Task: estimate the GGA-PBEsol result for L12 Al₃Sc (remark: without LO-TO splitting).
Answer: top zone-centre optical mode 339 cm-1

Q: What does PET-MAD-S 1.6 (machine-learned potential) give for Mo₃Ti (Cmmm) (remark: without LO-TO splitting)?
A: The top zone-centre optical mode is 237 cm-1.

Q: What does SCAN give for Al₂GaP₂As (I4̄m2) (remark: without LO-TO splitting)?
A: The top zone-centre optical mode is 450 cm-1.

Q: What does r²SCAN give for Zr₂Li₅ (R3̄m) (remark: without LO-TO splitting)?
A: The top zone-centre optical mode is 402 cm-1.

Task: estimate the GGA-PBEsol result for Cu₃Nb (Pm3̄m) (remark: without LO-TO splitting).
Answer: top zone-centre optical mode 197 cm-1

Task: estimate the GGA-PBEsol result for WTaGe₄ (P4/mmm) (remark: without LO-TO splitting).
Answer: top zone-centre optical mode 255 cm-1

Q: What does rev-vdW-DF2 give for cubic Li₂S (remark: without LO-TO splitting)?
A: The top zone-centre optical mode is 382 cm-1.
Measurements on it find a highest zone-centre phonon of 373 cm⁻¹ (powder, Raman spectroscopy).

Task: estimate the PET-OMAD-S (machine-learned potential) result for Al₂GaInP₄ (P4̄2m) (remark: without LO-TO splitting).
Answer: top zone-centre optical mode 417 cm-1

Q: What does GGA-PBEsol give for antiperovskite Sc3InN (Pm-3m) (remark: without LO-TO splitting)?
A: The top zone-centre optical mode is 490 cm-1.

Task: estimate the GGA-PBEsol result for MoP (P-6m2) (at 4 GPa) (remark: without LO-TO splitting).
Answer: top zone-centre optical mode 424 cm-1
Measurements on MoP (P-6m2) at ambient pressure find a highest zone-centre phonon of 409 cm⁻¹ (single crystal, Raman at room temperature).

Task: estimate the GGA-PBE result for GaPbSiH (P3m1) (remark: without LO-TO splitting).
Answer: top zone-centre optical mode 1162 cm-1

Q: What does PET-OMAD-S (machine-learned potential) give for InP (pressurized to 4 GPa) (remark: without LO-TO splitting)?
A: The top zone-centre optical mode is 318 cm-1.
Experiment gives InP (zincblende, F-43m) at ambient pressure a highest zone-centre phonon of 308.2 cm⁻¹ (4.2 K, quoted from earlier work).